Computed values

Calculations on CsInBiSb3 (Pnma) with HSE yield a calculated min. direct gap of 0.65 eV.
With HSE, we obtain for α-Zr2N2S a calculated min. direct gap of 2.62 eV.
With HSE, we obtain for CsTlIn2O4 (I-4, #82) a calculated min. direct gap of 3.82 eV.
With PBE0, we obtain for Ra2LuTaO6 (R-3m) a calculated min. direct gap of 5.06 eV, a calculated fundamental gap including spin–orbit effects of 4.91 eV, a density ρ of 9.83 g/cm3 and a signed distance to the hull of all other phases (positive above) of 46 meV/atom.
With HSE, we obtain for Na2AuP (Cmcm) a calculated min. direct gap of 0.81 eV and a density ρ of 5.24 g/cm3.
Calculations on BaNdMgTaO6 (P2_1, #4) with HSE (remark: 4f levels left out) yield a calculated min. direct gap of 5.78 eV.
With HSE, we obtain for Y3SbTe6 (C2/m, #12) a calculated min. direct gap of 1.99 eV and a calculated fundamental gap including spin–orbit effects of 1.48 eV.
Calculations on MgWO4 (C2/m) with r²SCAN+U yield a calculated min. direct gap of 4.89 eV and a calculated fundamental gap including spin–orbit effects of 4.83 eV. In experiments on MgWO4 (P2/c), the optical gap is 4.17 eV (at an unstated temperature, by ultraviolet–visible spectroscopy, on a sample made by solid-state reaction).